DFT results

AuCuSn<sub>2</sub> (P-3m1, No. 164)
functional: MACE-MPA-0 (machine-learned potential)
elastic constant C<sub>44</sub>: 25.45 GPa
ν<sub>VRH</sub>: 0.369
polycrystalline longitudinal sound velocity: 3.248 km/s
transverse sound velocity v<sub>t</sub> of the polycrystalline aggregate: 1.478 km/s
Debye temperature Θ<sub>D</sub> from the average sound velocity: 178.3 K

GaBP<sub>2</sub> (P3m1, No. 156), -1% isotropic strain within the (0001) plane
functional: PBEsol
elastic constant C<sub>44</sub>: 66.67 GPa
elastic strain energy: 2.822 meV per atom
average in-plane normal stress (+ tensile, − compressive): -2.650 GPa
ν<sub>VRH</sub>: 0.215
polycrystalline longitudinal sound velocity: 7.729 km/s
transverse sound velocity v<sub>t</sub> of the polycrystalline aggregate: 4.655 km/s

tantalum monophosphide (TaP) (Fdd2, No. 43)
functional: PET-OMAD-S (machine-learned potential)
elastic constant C<sub>44</sub>: 107.2 GPa
ν<sub>VRH</sub>: 0.272
polycrystalline longitudinal sound velocity: 5.521 km/s
transverse sound velocity v<sub>t</sub> of the polycrystalline aggregate: 3.091 km/s
Debye temperature Θ<sub>D</sub> from the average sound velocity: 411.3 K

ZrNb<sub>2</sub>CN<sub>2</sub> (I4/mmm, No. 139)
functional: PET-MAD-S 1.6 (machine-learned potential)
elastic constant C<sub>44</sub>: 99.89 GPa
ν<sub>VRH</sub>: 0.273
polycrystalline longitudinal sound velocity: 7.333 km/s
transverse sound velocity v<sub>t</sub> of the polycrystalline aggregate: 4.098 km/s
Debye temperature Θ<sub>D</sub> from the average sound velocity: 601.9 K

TiMo2 (P-3m1)
functional: EAM (force field)
elastic constant C<sub>44</sub>: 72.22 GPa
ν<sub>VRH</sub>: 0.292
polycrystalline longitudinal sound velocity: 5.987 km/s
transverse sound velocity v<sub>t</sub> of the polycrystalline aggregate: 3.242 km/s
Debye temperature Θ<sub>D</sub> from the average sound velocity: 424.6 K

Si2GeSn (P-4m2), -1% biaxial strain in the (001) plane
functional: PBEsol
elastic constant C<sub>44</sub>: 55.88 GPa
elastic strain energy: 1.880 meV per atom
average in-plane normal stress (+ tensile, − compressive): -1.269 GPa
ν<sub>VRH</sub>: 0.241
polycrystalline longitudinal sound velocity: 5.583 km/s
transverse sound velocity v<sub>t</sub> of the polycrystalline aggregate: 3.262 km/s

YTiGa (P4/nmm, No. 129)
functional: r2SCAN
elastic constant C<sub>44</sub>: 48.49 GPa
unscreened plasma energy averaged over polarisation directions: 2.645 eV
Drude ħω_p (ab-plane component): 2.881 eV
free-carrier plasma energy in the c direction: 2.093 eV
ρ<sub>0λ</sub> averaged over transport directions: 18.79 10⁻¹⁶ Ω m²
product of resistivity and electron mean free path in the ab plane: 17.07 10⁻¹⁶ Ω m²

graphite (carbon) (P6<sub>3</sub>/mmc, No. 194), +2.4% isotropic strain within the (0001) plane
functional: rev-vdW-DF2
elastic constant C<sub>44</sub>: 18.67 GPa
elastic strain energy: 35.32 meV per atom
average in-plane normal stress (+ tensile, − compressive): 26.65 GPa
ν<sub>VRH</sub>: 0.141
experiment: unstrained C (graphite, P63/mmc): C44 = 4.5 GPa (single crystal, 293 K), Poisson's ratio = 0.31 (polycrystal, 298 K, isotropic graphite, extrapolated to zero porosity)

rock-salt lutetium monosulfide
functional: PBEsol
elastic constant C<sub>44</sub>: 22.51 GPa
unscreened plasma energy averaged over polarisation directions: 7.418 eV
ρ<sub>0λ</sub> averaged over transport directions: 9.171 10⁻¹⁶ Ω m²
ν<sub>VRH</sub>: 0.306
polycrystalline longitudinal sound velocity: 4.429 km/s
transverse sound velocity v<sub>t</sub> of the polycrystalline aggregate: 2.344 km/s

YCu (Pm-3m, No. 221)
functional: PBEsol
elastic constant C<sub>44</sub>: 40.40 GPa
ν<sub>VRH</sub>: 0.290
polycrystalline longitudinal sound velocity: 4.506 km/s
transverse sound velocity v<sub>t</sub> of the polycrystalline aggregate: 2.449 km/s
Debye temperature Θ<sub>D</sub> from the average sound velocity: 299.4 K
experiment: C44 = 32.3 GPa (300 K, experiment quoted from Morris et al. 2004), Poisson's ratio = 0.3 (from measured elastic constants); YCu (Pnma): Debye temperature = 260 K (calorimetric, calorimetry 2-80 K)

Cd<sub>2</sub>HgSeTe<sub>2</sub> (I-4m2, No. 119)
functional: PET-OMAD-S (machine-learned potential)
elastic constant C<sub>44</sub>: 18.40 GPa
ν<sub>VRH</sub>: 0.370
polycrystalline longitudinal sound velocity: 3.024 km/s
transverse sound velocity v<sub>t</sub> of the polycrystalline aggregate: 1.375 km/s
Debye temperature Θ<sub>D</sub> from the average sound velocity: 145.0 K

Cu<sub>2</sub>RhAg (P3m1, No. 156)
functional: PET-OMat-S (machine-learned potential)
elastic constant C<sub>44</sub>: 36.52 GPa
ν<sub>VRH</sub>: 0.347
polycrystalline longitudinal sound velocity: 4.583 km/s
transverse sound velocity v<sub>t</sub> of the polycrystalline aggregate: 2.219 km/s
Debye temperature Θ<sub>D</sub> from the average sound velocity: 308.2 K

wurtzite InN (P63mc), at 10 GPa
functional: PBEsol
elastic constant C<sub>44</sub>: 44.07 GPa
ν<sub>VRH</sub>: 0.376
polycrystalline longitudinal sound velocity: 5.758 km/s
transverse sound velocity v<sub>t</sub> of the polycrystalline aggregate: 2.570 km/s
Debye temperature Θ<sub>D</sub> from the average sound velocity: 354.4 K
experiment: InN (P63mc): C44 = 55 GPa (film, grazing-incidence inelastic x-ray scattering); InN (P63mc) at ambient pressure: Debye temperature = 660 K (calorimetric, fit over narrow temperature range, heat capacity Debye fit)

MoRu<sub>2</sub>Al (Fm-3m, No. 225)
functional: PBEsol
elastic constant C<sub>44</sub>: 119.3 GPa
ν<sub>VRH</sub>: 0.339
polycrystalline longitudinal sound velocity: 6.370 km/s
transverse sound velocity v<sub>t</sub> of the polycrystalline aggregate: 3.147 km/s
Debye temperature Θ<sub>D</sub> from the average sound velocity: 437.6 K

NiAgAl (I4mm)
functional: PET-OMat-S (machine-learned potential)
elastic constant C<sub>44</sub>: 68.38 GPa
ν<sub>VRH</sub>: 0.344

K<sub>2</sub>HgO<sub>2</sub> (I4/mmm, No. 139)
functional: PET-OMAD-S (machine-learned potential)
elastic constant C<sub>44</sub>: 10.81 GPa
ν<sub>VRH</sub>: 0.294
polycrystalline longitudinal sound velocity: 3.201 km/s
transverse sound velocity v<sub>t</sub> of the polycrystalline aggregate: 1.729 km/s
Debye temperature Θ<sub>D</sub> from the average sound velocity: 208.4 K

ZrTi2TaN4 (P4mm)
functional: MACE-MPA-0 (machine-learned potential)
elastic constant C<sub>44</sub>: 78.19 GPa
ν<sub>VRH</sub>: 0.316
polycrystalline longitudinal sound velocity: 7.074 km/s
transverse sound velocity v<sub>t</sub> of the polycrystalline aggregate: 3.671 km/s
Debye temperature Θ<sub>D</sub> from the average sound velocity: 555.2 K

rhombohedral Ni3Se2 (R32)
functional: PET-OMAD-S (machine-learned potential)
elastic constant C<sub>44</sub>: 48.19 GPa
ν<sub>VRH</sub>: 0.311
polycrystalline longitudinal sound velocity: 4.974 km/s
transverse sound velocity v<sub>t</sub> of the polycrystalline aggregate: 2.604 km/s
Debye temperature Θ<sub>D</sub> from the average sound velocity: 355.7 K

CuAl (P6<sub>3</sub>/mmc, No. 194), cell parameters taken from AgAl
functional: PBEsol
elastic constant C<sub>44</sub>: 17.92 GPa
unscreened plasma energy averaged over polarisation directions: 7.096 eV
Drude ħω_p (ab-plane component): 7.285 eV
free-carrier plasma energy in the c direction: 6.701 eV
ρ<sub>0λ</sub> averaged over transport directions: 9.813 10⁻¹⁶ Ω m²
product of resistivity and electron mean free path in the ab plane: 9.193 10⁻¹⁶ Ω m²

RhNiTi<sub>2</sub> (P4/mmm, No. 123)
functional: MACE-MPA-0 (machine-learned potential)
elastic constant C<sub>44</sub>: 53.87 GPa
ν<sub>VRH</sub>: 0.402
polycrystalline longitudinal sound velocity: 5.119 km/s
transverse sound velocity v<sub>t</sub> of the polycrystalline aggregate: 2.071 km/s
Debye temperature Θ<sub>D</sub> from the average sound velocity: 287.6 K

lanthanum scandium oxide (LaScO<sub>3</sub>) (P-6m2, No. 187)
functional: PET-OMAD-S (machine-learned potential)
elastic constant C<sub>44</sub>: 27.39 GPa
ν<sub>VRH</sub>: 0.364
polycrystalline longitudinal sound velocity: 6.500 km/s
transverse sound velocity v<sub>t</sub> of the polycrystalline aggregate: 3.009 km/s
Debye temperature Θ<sub>D</sub> from the average sound velocity: 380.6 K

hexagonal zinc monoselenide
functional: PET-OMAD-S (machine-learned potential)
elastic constant C<sub>44</sub>: 24.68 GPa
ν<sub>VRH</sub>: 0.303
polycrystalline longitudinal sound velocity: 4.383 km/s
transverse sound velocity v<sub>t</sub> of the polycrystalline aggregate: 2.328 km/s
Debye temperature Θ<sub>D</sub> from the average sound velocity: 274.9 K
experiment: ZnSe (F-43m): longitudinal speed of sound = 4.27 km/s (298 K), transverse speed of sound = 2.46 km/s, Debye temperature = 273 K; ZnSe (sphalerite, F-43m): Poisson's ratio = 0.28 (CVD material)

rock-salt TiN (Fm-3m)
functional: PBE
elastic constant C<sub>44</sub>: 163.4 GPa
ν<sub>VRH</sub>: 0.225
polycrystalline longitudinal sound velocity: 9.925 km/s
transverse sound velocity v<sub>t</sub> of the polycrystalline aggregate: 5.912 km/s
Debye temperature Θ<sub>D</sub> from the average sound velocity: 914.9 K
experiment: C44 = 163 GPa (cubic), Poisson's ratio = 0.25, longitudinal speed of sound = 9.4 km/s (Brillouin scattering), transverse speed of sound = 5.72 km/s (Brillouin scattering), Debye temperature = 636 K (B1, calorimetric, computed per mole of metal atoms only, low-temperature specific heat)

zinc-blende beryllium monosulfide
functional: PBEsol
elastic constant C<sub>44</sub>: 82.96 GPa
ν<sub>VRH</sub>: 0.223
polycrystalline longitudinal sound velocity: 8.779 km/s
transverse sound velocity v<sub>t</sub> of the polycrystalline aggregate: 5.241 km/s
Debye temperature Θ<sub>D</sub> from the average sound velocity: 714.1 K